Calculated properties

Sc$_{4}$SiPS$_{2}$ in Cccm, No. 66 by BEEF-vdW (remark: doubtful: it includes the strain energy of another functional's geometry) → configurational energy (I-4m2 ordering taken as zero) 1.032 meV/atom
CO$_{2}$ in Pbcn, No. 60, at 4 GPa by HSE06+D3 (remark: doubtful) → harmonic mean of the directional hole effective masses 2.272 m₀
Sc3CAs in Cmcm by DFT (PBEsol) → lowest optical-branch frequency at the BZ center (negative for an imaginary mode) 123.1 cm-1
Sc5PTe4 in Immm by PET-MAD-S 1.6 (machine-learned potential) (remark: without LO-TO splitting) → ω$_{max}$(Γ) 362 cm-1
Sc$_{2}$AsTe in R-3m, No. 166, +1% uniaxial strain along [11-20] by DFT-LDA → N(E) within ~0.2 eV of E$_{F}$ 0.452 states/eV per atom, average electron speed at the Fermi level 4.816 10⁵ m/s, strain energy per atom 0.806 meV/atom, stress along the uniaxial loading direction (positive for tension) 1.129 GPa
Sc$_{2}$GaF$_{9}$ in P-3m1, No. 164, -3.6% uniaxial strain along [0001] by DFT-LDA (remark: doubtful) → average electron effective mass 3.92 m₀
C$_{6}$H$_{6}$Br$_{2}$As$_{2}$O in P-1, No. 2 by rVV10 (remark: without LO-TO splitting) → ω$_{max}$(Γ) 3091 cm-1
Ti$_{3}$Sn in Cmcm, No. 63 by DFT-LDA → N(E) within ~0.2 eV of E$_{F}$ 0.919 states/eV per atom
SrSc2HfO6 in P4/mmm by MACE-MPA-0 (machine-learned potential) → ΔE$_{f}$ -3.0 eV per atom
SbScSeTe$_{2}$ in R3m, No. 160 by DFT-LDA → atomic volume 27 Å3/atom
Y$_{2}$LuScS$_{6}$ in C2/m, No. 12 by DFT (PBEsol) → length of lattice vector a 12.05 Å, unit-cell edge length b 3.701 Å, lattice parameter c 9.283 Å, density 4.737 g/cm³, mean nearest-neighbour distance 2.589 Å, lattice parameter β (conventional cell) 92.16 °
Al$_{3}$Ga$_{3}$S$_{6}$TeSe$_{2}$ in Cm, No. 8 by PET-OMAD-S (machine-learned potential) → atomic volume 23 Å3/atom
Ru$_{2}$FeAl in Fm-3m, No. 225, spins parallel by DFT (PBEsol) → atomic volume 13 Å3/atom
karrooite (MgTi$_{2}$O$_{5}$) in Cmcm, No. 63 by r2SCAN meta-GGA → atomic volume 11 Å3/atom [lab value: volume 11.37 Å³/atom (diffraction)]
PtNi$_{2}$Ge in I-4m2, No. 119 by MACE-MPA-0 (machine-learned potential) → atomic volume 13 Å3/atom
Zr$_{3}$S$_{2}$Se$_{2}$Te$_{2}$ in P3m1, No. 156 by HSE12 (remark: doubtful) → computed min. direct gap 0.735 eV
tetragonal BaYFe$_{4}$O$_{7}$ by r2SCAN meta-GGA → total magnetic moment per atom 1.3 μB per atom
IrCo$_{2}$Cu$_{2}$Al in Imm2, No. 44, at 12 GPa by PET-OMat-S (machine-learned potential) → atomic volume 12 Å3/atom
Zr4RuSi4 in C2/m by r2SCAN meta-GGA → atomic volume 17 Å3/atom
HgPbTe$_{2}$ in P-4m2, No. 115 by MACE-MPA-0 (machine-learned potential) (remark: without LO-TO splitting) → ω$_{max}$(Γ) 98 cm-1
Si$_{2}$H$_{2}$Cl$_{4}$ in P2$_{1}$/c, No. 14 by HSE06 hybrid DFT → computed min. direct gap 5.784 eV
cubic K$_{2}$ReCl$_{6}$, +1.5% uniaxial strain along [001] by PBEsol+SOC (remark: not the ground state) → largest on-site spin moment 2.191 μ_B, largest single-atom μ$_{orb}$ (magnitude) 0.068 μ_B [lab value: unstrained K2ReCl6 (Fm-3m): ordered moment 2.6 μB (for Re, neutron diffraction)]
WTe$_{3}$ in Cmcm, No. 63 by rVV10 → atomic volume 27 Å3/atom
AuSn$_{2}$Bi in P2$_{1}$/m, No. 11 by DFT (PBEsol) → N(E) within ~0.2 eV of E$_{F}$ 0.497 states/eV per atom
Pb2ZrTiO6 in P4/mmm by MACE-MPA-0+D3(BJ) (machine-learned potential) → lowest optical-branch frequency at the BZ center (negative for an imaginary mode) -199.6 cm-1
Nb3Mo3PbGe in R3 by r2SCAN meta-GGA → atomic volume 17 Å3/atom
Li$_{3}$BiO$_{4}$ in P2/c, No. 13 by SOGGA11 (remark: doubtful) → harmonic mean of the directional hole effective masses 1.916 m₀
K$_{2}$Ti$_{4}$O$_{9}$ in C2/m, No. 12, at 4 GPa by HSE06 hybrid DFT → maximum first-shell Ti–neighbour separation r$_{max}$ 2.207 Å, volume change -4.947 %
SbB$_{4}$N$_{5}$ in I-4, No. 82 by HSE06 hybrid DFT → average electron effective mass 0.56 m₀
CS2 in P-3m1 by r²SCAN+rVV10 → atomic volume 14 Å3/atom
Sn$_{3}$Ge$_{2}$Si$_{7}$ in P3m1, No. 156, +2% biaxial strain in the (11-20) plane, other dimensions held by MACE-MPA-0 (machine-learned potential) → strain energy per atom 9.638 meV/atom, mean in-plane normal stress in the tension-positive convention 2.990 GPa
Au$_{3}$PO$_{4}$ in P-43m, No. 215 by PBEsol+D3(BJ) → ΔE$_{f}$ -0.4 eV per atom